Rb2PbO3 (Cmc21): theory against experiment

Volume. Calculations give 20.42 Å³/atom with DFT (r2SCAN), 20.51 Å³/atom with PET-MAD-S 1.6 (machine-learned potential), 19.48 Å³/atom with HSE06+D3, 20.56 Å³/atom with vdW-DF-cx, 19.96 Å³/atom with r2SCAN+rVV10, 20.54 Å³/atom with hybrid DFT (HSE06), 20.23 Å³/atom with r2SCANh, 21.41 Å³/atom with SevenNet-0 (machine-learned potential), 21.21 Å³/atom with optPBE-vdW, 19.92 Å³/atom with r2SCAN+rVV10+SOC, 21.37 Å³/atom with DFT (PBE), 20.16 Å³/atom with DFT (PBEsol) and 21.44 Å³/atom with PET-OMat-S (machine-learned potential). Experiment gives 20.34 Å³/atom (diffraction).